Calculated properties

Ga$_7$N$_5$As$_2$ (R3m) | r2SCAN | density of states within about 0.4 eV of the Fermi level 0.092 states/eV per atom
HfSnPtSe$_3$S$_3$ (P1) | r2SCANh | computed band gap 1.76 eV
ordered K$_{0.5}$Na$_{0.5}$CaFBr$_2$ (Amm2) | PBEsol | shear modulus (Hill average) 10.24 GPa | Young's modulus (Hill average) 27.04 GPa | Poisson's ratio (Hill average) 0.320 | longitudinal speed of sound in a polycrystal 3.530 km/s | transverse speed of sound in a polycrystal 1.816 km/s
SnSe (I4/m) | WC | computed band gap 0.61 eV; vs lab value: SnSe (orthorhombic GeSe-type, Pnma): band gap = 0.92 eV
BiScS$_3$ (P2$_1$/m) | PET-OMAD-S (machine-learned potential) (remark: without LO-TO splitting) | highest zone-center phonon frequency 339 cm-1
BaSrLi (I4mm) | HSE06 | computed band gap 0.00 eV
Ag2ZnGeTe4 (I-42m) | optPBE-vdW | formation energy -0.13 eV/atom
V$_3$Ni$_2$ (I4/mmm), under uniaxial strain of +2% in the [001] direction | BLYP | computed band gap 0.00 eV
half-Heusler ZrIrAs | HSE06 | computed band gap 1.21 eV
YSc$_2$InN$_4$ (I4/mmm) | PBEsol (remark: doubtful) | mean electronic relative permittivity 10.33 | long-wavelength refractive index (mean over directions) 3.214
SnCd4Se2Te3 (R3m) | r2SCAN | density of states within about 0.2 eV of the Fermi level 0.129 states/eV per atom
Li$_2$CdSnTe$_3$Se (Cm) | AM05 (remark: doubtful: it includes the strain energy of another functional's geometry) | formation energy -0.57 eV/atom
Na$_2$MnSnS$_4$ (I$\bar{4}$) | r2SCAN | transverse speed of sound in a polycrystal 1.755 km/s | elastic Debye temperature 200.2 K
rubidium oxide (P$\bar{3}$m1) | SevenNet-l3i5 (machine-learned potential) | energy relative to the Fm-3m structure -16.26 meV/atom
manganese hexafluorotitanate (Fm$\bar{3}$m) | HSE06 | formation energy -3.39 eV/atom
rutile tin dioxide (P4$_2$/mnm), +1.5% shear deformation between [100] and [001] | rigid-ion Morse (force field) | energy relative to the unstrained cell 1.054 meV/atom | shear stress 1.880 GPa